When BiSnGeO5 [P4/mmm] is calculated with r2SCAN+rVV10, the formation energy per atom is -1.43 eV atom⁻¹.
We ran r2SCAN+U on CsBaFe3O6 [P21] and found that its formation energy per atom is -1.97 eV atom⁻¹.
We ran HSEsol on Ca4As6O19 [I23] and found that its formation energy per atom is -1.97 eV atom⁻¹.
We ran r2SCAN+rVV10 on Mg10MnBi6Te2 [Pm] and found that its formation energy per atom is -0.41 eV atom⁻¹.
When VCu [P21/m] (NM calculation) is calculated with r2SCAN meta-GGA, the formation energy per atom is 0.01 eV atom⁻¹.
When Hg2ZnS3 [Cmc21] is calculated with r2SCAN+rVV10, the formation energy per atom is -0.45 eV atom⁻¹.
We ran r2SCAN+U on Ni3NbO6 [C2/c] and found that its formation energy per atom is -1.78 eV atom⁻¹.
We ran r2SCAN meta-GGA on MnCoGa8 [Pm-3m] and found that its formation energy per atom is -0.10 eV atom⁻¹.
We ran r2SCAN meta-GGA on Ac2MgIn [Fm-3m] and found that its formation energy per atom is -0.35 eV atom⁻¹.
When BaPd3Si5 [P63mc] is calculated with r2SCAN meta-GGA, the formation energy per atom is -0.41 eV atom⁻¹.
We ran r2SCAN meta-GGA on TiCu3Au2 [Cmce] and found that its formation energy per atom is -0.21 eV atom⁻¹.
We ran r2SCAN meta-GGA on FeO [I-4m2] and found that its formation energy per atom is -1.21 eV atom⁻¹. As measured, FeO (Fm-3m) has a formation enthalpy of -64.3 kcal/mol (291 K).
We ran r2SCAN meta-GGA on YNb3C3 [Cm] and found that its formation energy per atom is -0.61 eV atom⁻¹.
When Sc2SeS [R3m] is calculated with r2SCAN meta-GGA, the formation energy per atom is -1.98 eV atom⁻¹.
We ran r2SCAN+D4 on Bi2Se5 [Pmmn] and found that its formation energy per atom is -0.21 eV atom⁻¹.
We ran r2SCAN meta-GGA on HgNb2O6 [Pbcn] and found that its formation energy per atom is -2.34 eV atom⁻¹.
We ran r2SCAN meta-GGA on ScNb2Pd [Pmma] and found that its formation energy per atom is -0.43 eV atom⁻¹.
When Sc3O4 [Fd-3m] is calculated with r2SCAN meta-GGA, the formation energy per atom is -3.57 eV atom⁻¹.
We ran r2SCAN meta-GGA on TiMo6Se8 [R-3] and found that its formation energy per atom is -0.64 eV atom⁻¹.
When YZrIrO6 [Cc] is calculated with r2SCAN meta-GGA, the formation energy per atom is -2.58 eV atom⁻¹.
When LiSiBO4 [I-4] is calculated with r2SCAN meta-GGA, the formation energy per atom is -2.77 eV atom⁻¹.
We ran r2SCAN meta-GGA on U3Si [I4/mmm] and found that its formation energy per atom is -0.26 eV atom⁻¹. When U3Si (I4/mcm) is measured, the formation enthalpy is -105 kJ/mol (at 298 K, by calorimetry).
When ScGaO2 [P21/c] is calculated with r2SCAN meta-GGA, the formation energy per atom is -2.71 eV atom⁻¹.
When BaBiSbSe2 [P21/m] is calculated with r2SCAN meta-GGA, the formation energy per atom is -1.08 eV atom⁻¹.
When Na2MgSc2Te5 [P3m1] is calculated with r2SCAN+rVV10, the formation energy per atom is -1.31 eV atom⁻¹.
When CaB2C2 [P4/mbm] is calculated with r2SCAN+rVV10, the formation energy per atom is -0.42 eV atom⁻¹.
We ran r2SCAN meta-GGA on ThZr5Ni2 [P21/m] and found that its formation energy per atom is -0.20 eV atom⁻¹.
When Cr5B2 [Cmmm] is calculated with r2SCAN meta-GGA, the formation energy per atom is -0.23 eV atom⁻¹.
We ran r2SCAN meta-GGA on BaNi9 [P-3] and found that its formation energy per atom is 0.03 eV atom⁻¹.
When CaMnTiN3 [C2/m] is calculated with r2SCAN+rVV10, the formation energy per atom is -1.36 eV atom⁻¹.
We ran r2SCAN meta-GGA on Ca3O2 [P-3] and found that its formation energy per atom is -2.53 eV atom⁻¹.
When Mo4Ir5Ge [P21] is calculated with r2SCAN meta-GGA, the formation energy per atom is -0.29 eV atom⁻¹.